DFT results

| compound | space group | system | theory | result | measured |
|---|---|---|---|---|---|
| Mn16SnGe | C2/m | +3.6% uniaxial strain along [010] | DFT-r2SCAN | a 8.301 angstrom; cell parameter along the b axis 7.828 angstrom; c-axis lattice parameter 6.901 angstrom; volumetric mass density 8.707 g cm⁻³; ⟨dNN⟩ 2.328 angstrom; d_min(Ge–first shell) 2.553 angstrom | - |
| w-InN | - | - | DFT-r2SCAN | a 3.548 angstrom; c-axis lattice parameter 5.722 angstrom; volumetric mass density 6.861 g cm⁻³; ⟨dNN⟩ 2.161 angstrom; d_min(In–first shell) 2.161 angstrom; maximum first-shell In–neighbour separation r_max 2.171 angstrom | a = 3.53, c = 5.7 Å (wurtzite, powder X-ray diffraction), density = 6.88 g/cm³ |
| HfTiTe4 | P2/c, No. 13 | - | r2SCAN+D3(BJ) | a 6.653 angstrom; cell parameter along the b axis 7.767 angstrom; c-axis lattice parameter 6.705 angstrom; volumetric mass density 7.062 g cm⁻³; ⟨dNN⟩ 2.798 angstrom; β (conventional cell) 90.12 degrees | - |
| Sr2TaNbN2O4 | P4cc, No. 103 | 7.5 GPa | DFT-HSE06 | a 5.508 angstrom; c-axis lattice parameter 8.319 angstrom; volumetric mass density 7.121 g cm⁻³; ⟨dNN⟩ 2.040 angstrom; d_min(N–first shell) 1.818 angstrom; maximum first-shell N–neighbour separation r_max 1.876 angstrom | - |
| Mn6CN2 | P-31m, No. 162 | - | DFT-PBEsol | a 4.729 angstrom; c-axis lattice parameter 4.342 angstrom; volumetric mass density 7.298 g cm⁻³; ⟨dNN⟩ 1.914 angstrom; d_min(Mn–first shell) 1.911 angstrom; maximum first-shell Mn–neighbour separation r_max 1.932 angstrom | - |
| Au3Ag4 | Immm, No. 71 | ε_[100] = +1.5%, uniaxial | DFT-r2SCAN | a 2.947 angstrom; cell parameter along the b axis 4.083 angstrom; c-axis lattice parameter 20.30 angstrom; volumetric mass density 13.90 g cm⁻³; ⟨dNN⟩ 2.895 angstrom; d_min(Ag–first shell) 2.889 angstrom | - |
| W2CoAl3 | R-3m, No. 166 | (0001) biaxial strain, ε = -1.5% | DFT-r2SCAN | a 4.907 angstrom; c-axis lattice parameter 11.42 angstrom; volumetric mass density 10.62 g cm⁻³; ⟨dNN⟩ 2.492 angstrom; d_min(W–first shell) 2.731 angstrom; maximum first-shell W–neighbour separation r_max 3.030 angstrom | - |
| Ga2B2N3As | P3m1 | - | r2SCAN+rVV10 | a 2.626 angstrom; c-axis lattice parameter 16.98 angstrom; volumetric mass density 4.552 g cm⁻³; ⟨dNN⟩ 1.873 angstrom | - |
| Zr2NiS4 | Cm, No. 8 | ε_[010] = -3%, uniaxial | DFT-r2SCAN | a 13.40 angstrom; cell parameter along the b axis 3.576 angstrom; c-axis lattice parameter 6.360 angstrom; volumetric mass density 4.605 g cm⁻³; ⟨dNN⟩ 2.355 angstrom; d_min(Zr–first shell) 2.539 angstrom | - |
| stannite-type Cu2ZnGeTe4 | - | - | DFT-r2SCAN | a 6.025 angstrom; c-axis lattice parameter 11.99 angstrom; volumetric mass density 5.919 g cm⁻³; ⟨dNN⟩ 2.580 angstrom; d_min(Te–first shell) 2.554 angstrom; maximum first-shell Te–neighbour separation r_max 2.667 angstrom | a = 5.99 Å (powder), density = 6.067 g/cm³ (stannite, 300 K, X-ray) |
| NbMoSe4 | P-3m1, No. 164 | ε_[11-20] = -2%, uniaxial | r2SCAN+D3(BJ) | a 3.377 angstrom; c-axis lattice parameter 25.87 angstrom; volumetric mass density 6.648 g cm⁻³; ⟨dNN⟩ 2.551 angstrom; d_min(Mo–first shell) 2.531 angstrom; maximum first-shell Mo–neighbour separation r_max 2.550 angstrom | - |
| CaInSn | P6_3/mmc, No. 194 | 2 GPa | DFT-r2SCAN | a 5.110 angstrom; c-axis lattice parameter 6.850 angstrom; volumetric mass density 5.865 g cm⁻³; ⟨dNN⟩ 3.104 angstrom | - |